Computed values

Formula; Symmetry; Case; Method; Atomic volume [Å^3/atom]; observed
Rh5IrSe8; P2/m; -; r2SCAN; 18.6; -
SiC; P63mc; -; r2SCAN; 10.5; SiC (R3m): volume 10.35 Å³/atom (diffraction)
AcZrO2N; Pc; -; r2SCAN; 14.8; -
CoGe; P63/mcm; no spin; r2SCAN; 13.5; -
Li₄ZnGe₂Te₃S₄; C2; -; r²SCAN+rVV10; 23.4; -
Na₂PtAl₂; R3̄m; -; r2SCAN; 18.1; -
TaPd12Al3; P4/mmm; -; r2SCAN; 14.7; -
tugarinovite (molybdenum dioxide); -; -; r2SCAN; 10.9; volume 10.96 Å³/atom (diffraction)
Ca₇AgMg₁₆F₄₈; C2/m; -; r²SCAN0; 12.8; -
LiCuZnGeS₄; I4̄; -; HSE06+D3; 18.4; -
CaNb₂Ir₂; I4/mmm; -; r2SCAN; 20.6; -
TaInAl2; I4/mmm; -; r2SCAN; 17.4; -
RbAg(OH)₄; C2/m; -; r²SCAN+rVV10; 11.4; -
Cu2VO3; Pccm; -; r²SCAN+U; 14.1; -
VBO₄; I4̄; -; PBEsol; 15.0; -
CuNbMo₂Se₆; P2/m; -; r²SCAN+rVV10; 19.7; -